Calculated properties

rock-salt TiC (Fm-3m) was studied in r2SCANh, where its cell volume per atom equals 10.1 Å³ per atom. When TiC (Fm-3m) is measured, the volume is 10.13 Å³/atom (diffraction). Within MACE-MPA-0 (a learned potential that was trained on PBE), at its own relaxed structure and not DFT's, C15 ErPt2 is found to have a cell volume per atom of 18.7 Å³ per atom. Experimentally, it has a volume of 18.11 Å³/atom (diffraction). orthoferrite YbFeO3 was studied in PBEsol, where its cell volume per atom equals 10.2 Å³ per atom. Experimentally, it has a volume of 11.01 Å³/atom (diffraction). Within PBE, A15 Mo3Ga (Pm-3n) is found to have a cell volume per atom of 15.3 Å³ per atom. Experimentally, it has a volume of 15.05 Å³/atom (35 K, diffraction). 3R-AgGaO2 was studied in optB86b-vdW, where its cell volume per atom equals 12.2 Å³ per atom. Experimentally, AgGaO2 (Pna21) has a volume of 13.59 Å³/atom (293 K, diffraction). Within HSE06, D022 VAl3 (I4/mmm) is found to have a cell volume per atom of 14.4 Å³ per atom. Within AM05, Eu (Im-3m) is found to have a cell volume per atom of 38.9 Å³ per atom. Na2Ti2As2O (I4/mmm) was studied in RPBE, where its cell volume per atom equals 18.9 Å³ per atom. zinc-blende ZnS (F-43m) was studied in HSE06, where its cell volume per atom equals 20.0 Å³ per atom. In the lab, it shows a volume of 19.84 Å³/atom (diffraction). Within r2SCANh, LaCu2 (P6/mmm) is found to have a cell volume per atom of 20.8 Å³ per atom. Experimentally, LaCu2 (P6/mmm) has a volume of 20.81 Å³/atom (diffraction). Within optB88-vdW, 2H-MoSe2 is found to have a cell volume per atom of 21.1 Å³ per atom. Within B3LYP, half-Heusler TiNiSn is found to have a cell volume per atom of 17.6 Å³ per atom. In experiments on TiNiSn (F-43m), the volume is 17.44 Å³/atom (diffraction). Within BEEF-vdW, cubic SiP2 is found to have a cell volume per atom of 15.7 Å³ per atom. As measured, it has a volume of 15.28 Å³/atom (diffraction). La3 Si2 (P4/mbm) was studied in PBE0, where its cell volume per atom equals 28.2 Å³ per atom. zinc-blende InSb (F-43m) was studied in r2SCAN0, where its cell volume per atom equals 34.4 Å³ per atom. Experimentally, it has a volume of 33.98 Å³/atom (diffraction). tetragonal BiOCl (P4/nmm) was studied in r2SCAN0, where its cell volume per atom equals 18.9 Å³ per atom. Experiment gives it a volume of 18.59 Å³/atom (diffraction). Within HSEsol, CuSiO3·H2O dioptase is found to have a cell volume per atom of 9.7 Å³ per atom. In experiments on it, the volume is 9.92 Å³/atom (diffraction). Within B3LYP, monoclinic Nd2Ti2O7 (P2_1) is found to have a cell volume per atom of 12.8 Å³ per atom. As measured, it has a volume of 12.26 Å³/atom (293 K, diffraction). Within HSEsol, B1 LaN is found to have a cell volume per atom of 18.1 Å³ per atom. In experiments on it, the volume is 18.50 Å³/atom (diffraction). wüstite (FeO) was studied in r2SCAN+U, at 300 K with vibrations, where its cell volume per atom equals 10.5 Å³ per atom. Measurements on it find a volume of 10.12 Å³/atom (298 K, diffraction). Within rev-vdW-DF2, K1 O6 Os2 (Fd-3m) is found to have a cell volume per atom of 14.5 Å³ per atom. Measurements on K1 O6 Os2 (Fd-3m) find a volume of 14.25 Å³/atom (diffraction). Within revPBE+D3, Y3Sc2Al3O12 (Ia-3d) is found to have a cell volume per atom of 11.7 Å³ per atom. Measurements on it find a volume of 11.55 Å³/atom (diffraction). Cd1 I6 Tl4 (P4/mnc) was studied in optB86b-vdW, where its cell volume per atom equals 36.7 Å³ per atom. Measurements on it find a volume of 37.12 Å³/atom (diffraction). Within r2SCAN+D3, CdO (Fm-3m) is found to have a cell volume per atom of 12.9 Å³ per atom. Experiment gives it a volume of 12.94 Å³/atom (diffraction). Within r2SCANh, Ba1 O1 S1 Zn1 (Cmcm) is found to have a cell volume per atom of 19.5 Å³ per atom. Experiment gives Ba1 O1 S1 Zn1 (Cmcm) a volume of 19.47 Å³/atom (240 K, diffraction). Within HSE06, Ga1 S9 Sb1 Sm4 (Aea2) is found to have a cell volume per atom of 22.9 Å³ per atom. As measured, Ga1 S9 Sb1 Sm4 (Aea2) has a volume of 22.52 Å³/atom (293 K, diffraction). Within HSE06, Nb2 O15 Pb2 Se4 (C2/c) is found to have a cell volume per atom of 16.0 Å³ per atom. Measurements on it find a volume of 15.45 Å³/atom (293 K, diffraction). Within HSEsol, Sc2Co (I4/mcm) is found to have a cell volume per atom of 18.9 Å³ per atom. When it is measured, the volume is 19.04 Å³/atom (diffraction). GdRu2 (P63/mmc) was studied in MACE-MPA-0 (a learned potential that was trained on PBE), at its own relaxed structure and not DFT's, where its cell volume per atom equals 18.1 Å³ per atom. rhombohedral SbI3 (R-3) was studied in vdW-DF-cx, where its cell volume per atom equals 40.3 Å³ per atom. When it is measured, the volume is 42.20 Å³/atom (diffraction). cubic Laves phase HfCo2 was studied in vdW-DF3-opt2, where its cell volume per atom equals 13.1 Å³ per atom. In the lab, it shows a volume of 13.68 Å³/atom (diffraction). Within vdW-DF2, Bi2 O2 Se1 (I4/mmm) is found to have a cell volume per atom of 20.9 Å³ per atom. Experimentally, Bi2 O2 Se1 (I4/mmm) has a volume of 18.49 Å³/atom (diffraction).